Crystal	Symmetry	Case	Method	Volume [Å³ per atom]	expt.
wurtzite aluminum nitride	P6₃mc, No. 186	-2% biaxial strain parallel to (0001)	r2SCAN+rVV10	10.1	unstrained AlN (P63mc): volume = 10.43 Å³/atom (diffraction)
zinc blende ZnS	-	+3% biaxial strain parallel to (001)	Stillinger-Weber (force field)	20.2	unstrained ZnS (F-43m): volume = 20.51 Å³/atom (diffraction)